Simulation summary

compound; space group; case; theory; result; expt.
Heusler LiNi2Sn; -; +2% equibiaxial strain in (110); PBEsol+SOC; "electronic density of states near the Fermi level (within about 0.2 eV) 0.659 states/eV per atom; Fermi-surface average of v_F 4.998 10⁵ m/s"; -
cubic titanium disilicide (TiSi2); #225; -; MACE-MPA-0 (machine-learned potential); V/N 16.6 Å³/atom; TiSi2 (Fddd): volume 14.14 Å³/atom (diffraction)
InGaPAs; P-4m2; -; DFT (PBE); "unit-cell edge length a 4.127 Å; lattice parameter c 11.75 Å; mass density 4.821 g cm⁻³; average nearest-neighbor distance 2.502 Å"; -
rhombohedral Li2TaPO6; #146; -; SevenNet-0 (machine-learned potential); "shear modulus (VRH average) 110.5 GPa; isotropic Young's modulus in the Voigt–Reuss–Hill (VRH) scheme 273.4 GPa; C11 301.4 GPa; C12 72.77 GPa; C13 123.9 GPa; C33 330.2 GPa"; -